Cs2MoCl6 (Fm-3m): theory against experiment

### Lattice constant a
| source | value | notes |
|---|---|---|
| DFT (PBEsol) | 10.18 Å | calculated |
| lab | 10.27 Å | K2PtCl6 type, X-ray powder diffraction |
| lab | 10.212 Å | single crystal, 293 K, single-crystal X-ray diffraction |

### Formation energy
| source | value | notes |
|---|---|---|
| r2SCAN+U+rVV10 | -1.756 eV/atom | calculated |
| lab | -1512 kJ/mol, or -1.741 eV/atom | formation enthalpy, single crystal, 298 K |

### Volume
| source | value | notes |
|---|---|---|
| MACE-MPA-0 (machine-learned potential) | 34.83 Å³/atom | calculated |
| DFT (PBEsol) | 29.34 Å³/atom | calculated |
| r2SCAN+U+rVV10 | 29.45 Å³/atom | calculated |
| lab | 29.58 Å³/atom | 293 K, diffraction |